Computed values

ordered Mg0.5Cd0.5SnPAs (P1) (ε_[100] = +3%, uniaxial) was studied in HSE06 hybrid DFT, where its longest Cd bond length in the first coordination shell equals 2.683 Å and its average transverse strain equals -1.039 %. Within DFT (PBEsol), Hg2Mg4S3Se3 (P3m1) is found to have a lowest ω_opt(Γ) (< 0 if imaginary) of 19.05 cm-1. Within HSE06 hybrid DFT, ZrIr2Li (P4/mmm) is found to have a formation energy per atom of -0.64 eV/atom. Fr2Ga2As2O (C2/m) was studied in BEEF-vdW, where its directionally averaged hole effective mass (harmonic mean) equals 1.659 mₑ. Within MACE-MPA-0 (machine-learned potential), Mo3Rh (Immm) is found to have a bulk modulus B of 270 GPa. Within rev-vdW-DF2, Na2S3 (Fdd2) is found to have a directionally averaged hole effective mass (harmonic mean) of 2.150 mₑ. Within r2SCANh, cubic perovskite CsYbCl3 (Pm-3m) (+0.8% uniaxial strain along [110]) is found to have a computed band gap of 2.29 eV. Within rSCAN, Hf2WSi6 (C222) is found to have a formation energy per atom of -0.39 eV/atom. Within PET-OMat-S (machine-learned potential), Cu2In3 (P-3m1) (at the lattice parameters of Ni2In3) (remark: without LO-TO splitting) is found to have an ω_max(Γ) of 209 cm-1. AgBiOSe (P4/nmm) (biaxial ε∥ = +3%, (110) plane) was studied in SevenNet-l3i5+D3(BJ) (machine-learned potential), where its volume equals 19.4 A^3/atom. Within PBEsol+D3, cubic CaF2 (input symmetry Immm) is found to have an energy relative to the fluorite phase of 0.000 meV per atom. Within rMGGAC, InMnVH6 (P312) (remark: doubtful) is found to have a computed band gap of 0.00 eV. Within HSE03, FeCu2Sn4 (I4/mmm) is found to have a volume of 18.9 A^3/atom. Within rev-vdW-DF2, TaIrSi (F-43m) is found to have a volume of 17.4 A^3/atom. In the lab, TaIrSi (Pnma) shows a volume of 14.64 Å³/atom (diffraction). Within rVV10, ordered MoS1.25Se0.75 (P3m1) is found to have a volume of 19.5 A^3/atom. CsLiS2 (Imm2) was studied in HSE06 hybrid DFT, where its formation energy per atom equals -0.92 eV/atom. BaGa2O4 (P6_322) was studied in HSE06+BSE, where its n at 589 nm including e–h interaction equals 1.868. ordered HgSe0.4Te0.6 (I-4m2) was studied in PET-OMAD-S (machine-learned potential), where its lowest ω_opt(Γ) (< 0 if imaginary) equals 12.41 cm-1. Within vdW-DF3-opt1, In3Sc2Os (P4/mmm) is found to have a DOS within ~0.2 eV of EF of 0.514 states/eV per atom. RuPb (Pm-3m) was studied in r2SCAN meta-GGA (remark: doubtful), where its DOS within ~0.2 eV of EF equals 0.249 states/eV per atom. MnOsSi4 (P4/mmm) was studied in optB86b-vdW, where its volume equals 13.9 A^3/atom. Within PET-OMat-S (machine-learned potential), Ag2PbSeTe2 (Cmc2_1) is found to have a lowest ω_opt(Γ) (< 0 if imaginary) of 18.84 cm-1. VO (R-3m) was studied in LDA+SOC, where its computed band gap equals 0.00 eV. Within MVS, Sr2SiO4 (I4/mmm) is found to have an electron band mass of 0.54 mₑ. Within rev-vdW-DF2, NiAlGe (F-43m) is found to have a lowest ω_opt(Γ) (< 0 if imaginary) of 194.4 cm-1. 2H-WS2 was studied in GW (G0W0 from PBEsol), where its computed lowest direct bandgap equals 2.282 eV. Measurements on it find a smallest direct gap of 1.97 eV (spectroscopic ellipsometry). Within r2SCAN meta-GGA, TiTa2V3N6 (P3m1) (on the lattice of TiTa2Nb3N6) is found to have an average nearest-neighbour interatomic distance of 2.198 Å and an average V-site bond length (6 nearest neighbors) of 2.179 Å. Within PET-MAD-S 1.6+D3(BJ) (machine-learned potential), Zr3N4 (Pnma) is found to have a volume of 12.3 A^3/atom. In experiments on Zr3N4 (I-43d), the volume is 10.94 Å³/atom (diffraction). Within r2SCAN meta-GGA, BaSrGaGe (Amm2) is found to have a volume of 32.5 A^3/atom. Within r2SCAN+rVV10, Ge6SiC (R3m) (+1% uniaxial strain along [0001]) is found to have a computed band gap of 0.00 eV. Within rSCAN, HfPt3 (Pm-3m) (at the lattice parameters of VPt3) is found to have a DOS within ~0.2 eV of EF of 0.083 states/eV per atom. Within MACE-MPA-0 (machine-learned potential), Rb2Li2SnO4 (C2/m) is found to have a polycrystalline shear modulus in the Voigt-Reuss-Hill approximation of 34.44 GPa, a Young's modulus (Voigt–Reuss–Hill average) of 87.83 GPa, a ν_VRH of 0.275, a speed of sound (longitudinal, polycrystalline) of 4.850 km/s, a transverse elastic wave velocity in the polycrystal of 2.701 km/s and a Debye temperature (elastic) of 368.4 K.